PBE0 run on triclinic Sr16Hf7PoO32 (P-1, triclinic), NM calculation finished: calculated bandgap = 4.43 eV
DFT (r2SCAN) run on tetragonal KLaMgTeO6 (I-4, tetragonal) finished: calculated bandgap = 3.44 eV
DFT (r2SCAN) run on rhombohedral Ba4TiTe2O12 (R-3m, rhombohedral) finished: calculated bandgap = 2.91 eV
DD-r2SCANH with spin-orbit coupling run on Rb2CaCdF6 (I4/m) finished: calculated bandgap = 10.62 eV
hybrid DFT (HSE06) run on cubic Y6Ti17O43 (yttrium titanium oxide) (F-43m, cubic) finished: calculated bandgap = 3.38 eV
hybrid DFT (HSE06) run on triclinic Mg3Zn15Ge2F40 (P-1, triclinic) finished: calculated bandgap = 4.44 eV
DFT (r2SCAN) run on Ba4Mo3O12(AsO4) (C2) finished: calculated bandgap = 0.11 eV
DFT (r2SCAN) run on trigonal Lu6Nb3C8 (lutetium niobium carbide) (P-31m, trigonal) finished: calculated bandgap = 0.00 eV
hybrid DFT (HSE06) run on orthorhombic IrAsS (Pca21, orthorhombic) finished: calculated bandgap = 2.24 eV
GW (G0W0@r2SCAN) run on monoclinic Mg13TeS12 (C2/m, monoclinic), start: r²SCAN finished: calculated bandgap = 2.84 eV
hybrid DFT (HSE06) run on monoclinic Cd3Al2Si3P8 (Pc, monoclinic) finished: calculated bandgap = 2.29 eV
r2SCAN+rVV10 run on orthorhombic CsLiHfTeS2 (Cmcm, orthorhombic), NM calculation finished: calculated bandgap = 0.45 eV
DFT (r2SCAN) run on monoclinic Ta41Sb6Se10 (C2, monoclinic) finished: calculated bandgap = 0.00 eV
hybrid DFT (HSE06) run on MgGeO3 (R3c) finished: calculated bandgap = 4.68 eV [lab value: MgGeO3 (Pbca): optical gap 5.68 eV (polycrystal, 295 K, diffuse reflectance)]
DD-r2SCANH with spin-orbit coupling run on Sc2MoN4 (Pnma) finished: calculated bandgap = 3.02 eV
hybrid DFT (HSE06) run on orthorhombic AgCuSb2S4 (Pmc21, orthorhombic) finished: calculated bandgap = 1.57 eV